Calculated properties

SnRuSr2O6 in No. 123 was studied in PET-OMat-S (machine-learned potential) (remark: not the ground state), where its volume per atom equals 13 Å³ per atom. AlGa2ScO6 in No. 146 (+2.4% [0001] uniaxial strain, lateral dimensions fixed) was studied in GLLB-SC, where its hole eff. mass (directional harmonic avg.) equals 2.848 mₑ. Within DFT-PBEsol, Zn2SeTe in No. 156 is found to have a volume per atom of 25 Å³ per atom. W2Se3Te in No. 156 ((0001) in-plane biaxial strain of +1%) was studied in PBE+D3(BJ), where its cell parameter a equals 3.367 Å, its lattice parameter c equals 12.98 Å, its ρ_calc equals 9.546 g/cm³, its mean nearest-neighbour (NN) spacing equals 2.577 Å, its shortest Se nearest-neighbour distance equals 2.543 Å and its maximum first-shell bond length around selenium equals 2.554 Å. V2PbBaSe6 in No. 187 (6 GPa) was studied in LAK, where its net magnetization equals 0.2 μB per atom. Within DFT-PBEsol, HfCa4N4 in No. 2 ((100) in-plane biaxial strain of +1%) is found to have a CBM effective mass of 0.38 mₑ. Ag5MnLu2B2 in No. 127 was studied in DFT-PBE, where its cell parameter a equals 9.387 Å and its lattice parameter c equals 3.778 Å. Within MACE-MPA-0 (machine-learned potential), WMoIrPt in Pmm2 (remark: without LO-TO splitting) is found to have a maximum zone-center phonon frequency (no LO-TO splitting) of 184 cm-1. Within DFT-PBE, CoFeB2 in No. 26 is found to have an electronic density of states near the Fermi level (within about 0.2 eV) of 0.546 states/eV per atom, a spin polarization around the Fermi energy of -60.68 % and a maximum atom-resolved spin moment of 1.140 μ_B. CdPbI4 in No. 156 was studied in PBE+D3(BJ), where its hole eff. mass (directional harmonic avg.) equals 1.011 mₑ. V2B3 in No. 63 was studied in DFT (r2SCAN), where its electronic density of states near the Fermi level (within about 0.2 eV) equals 0.377 states/eV per atom. bismuth orthotantalate (BiTaO4) in No. 65 was studied in hybrid DFT (HSE06), where its theoretical direct band gap equals 2.972 eV. In the lab, BiTaO4 (P-1) shows a band gap of 2.77 eV (powder, UV-visible diffuse reflectance). lead(II) metasilicate (PbSiO3) in No. 221 was studied in SevenNet-l3i5 (machine-learned potential), where its volume per atom equals 11 Å³ per atom. Experiment gives PbSiO3 (P2/c) a volume of 14.79 Å³/atom (diffraction). TiZrSr2O6 in No. 123 (5 GPa) was studied in DFT-PBEsol (remark: doubtful), where its hole eff. mass (directional harmonic avg.) equals 1.280 mₑ. NiFe3B4 in No. 44 ((010) in-plane biaxial strain of +1.2%) was studied in DFT-PBEsol, where its maximum first-shell bond length around nickel equals 2.181 Å and its relative change in the (010) interplanar spacing equals -1.195 %. Within MACE-MPA-0 (machine-learned potential), Zn3Mg2O5 in No. 44 ((001) in-plane biaxial strain of -0.5%) is found to have a volume per atom of 12 Å³ per atom.